DFT results

Task: estimate the DFT (PBEsol) result for paraelectric LiTaO3 (-2.25% [1-100] uniaxial strain, lateral dimensions fixed).
Answer: energy relative to the unstrained cell 5.118 meV/atom and uniaxial stress, positive in tension -6.995 GPa

Task: estimate the PET-OMat-S (machine-learned potential) result for PdNiSi2 (P21/m).
Answer: volume 13.6 Å³ per atom

Task: estimate the revPBE+D3(BJ) result for ordered CdSe0.5Te0.5 (R3m) (biaxially strained by +2% in the (0001) plane) (remark: without LO-TO splitting).
Answer: highest zone-center phonon frequency 178 cm⁻¹

Q: What does PET-OMat-S (machine-learned potential) give for akimotoite (MgSiO3) (R-3) (biaxially strained by -3% in the (0001) plane)?
A: The volume is 8.6 Å³ per atom.
As measured, unstrained MgSiO3 (R-3) has a volume of 8.75 Å³/atom (diffraction).

Task: estimate the PET-OMat-S+D3(BJ) (machine-learned potential) result for ZnTe (F-43m) (remark: without LO-TO splitting).
Answer: highest zone-center phonon frequency 179 cm⁻¹
When it is measured, the highest zone-centre phonon is 176.8 cm⁻¹ (inelastic neutron scattering at room temperature).

Q: What does PET-MAD-S 1.6 (machine-learned potential) give for TaNb6P7 (R-3m)?
A: The lowest optical phonon at the zone centre (negative if imaginary) is 42.74 cm⁻¹.

Task: estimate the PBE+D3(BJ) result for ordered W0.5Mo0.5SeTe (P-6m2) (biaxially strained by +0.75% in the (0001) plane).
Answer: volume 22.1 Å³ per atom

Task: estimate the DFT-LDA result for Sr2SiN2Cl2 (C2/m).
Answer: mean electron effective mass 0.42 electron masses

Task: estimate the r2SCAN meta-GGA result for KAlRu2O6 (Imm2) (biaxially strained by +0.5% in the (001) plane).
Answer: volume 10.9 Å³ per atom

Q: What does DFT (PBE) give for PtAgCu2 (R-3m) (+1.6% uniaxial deformation along [0001])?
A: The volume is 14.6 Å³ per atom.

Task: estimate the r2SCAN meta-GGA result for ordered PbZr0.5Ti0.5O3 (Amm2).
Answer: hole mass (harmonic mean over directions) 0.593 m_e

Q: What does DFT (PBEsol) give for an atomically thin sheet of ordered As2Se1.5S1.5 (uniaxially strained by +4% along a shortest lattice vector)?
A: The transverse strain in the plane is -0.950 %.

Q: What does PBE+U give for Ba4Hf3VO12 (P4/mmm)?
A: The largest spin moment on one atom is 1.000 μB.

Task: estimate the DFT (PBEsol) result for ordered Mg0.5Zn0.5SnO3 (Pm) (+1.5% [010] uniaxial strain, lateral dimensions fixed).
Answer: mean distance to the nearest neighbour 2.045 Å, shortest distance from O to its first shell of neighbours 2.018 Å and longest distance from O to its first shell of neighbours 2.295 Å

Q: What does Stillinger-Weber (force field) give for ordered CdS0.5Se0.5 (P-4m2) (biaxially strained by -1.5% in the (110) plane)?
A: The volume is 25.7 Å³ per atom.

Q: What does DFT (PBEsol) give for MgCo6Ge6 (P6/mmm) (biaxially strained by +0.5% in the (10-10) plane)?
A: The density of states within about 0.4 eV of the Fermi level is 0.580 states/eV per atom, the energy relative to the unstrained cell is 0.806 meV/atom and the mean in-plane stress, positive in tension is 1.944 GPa.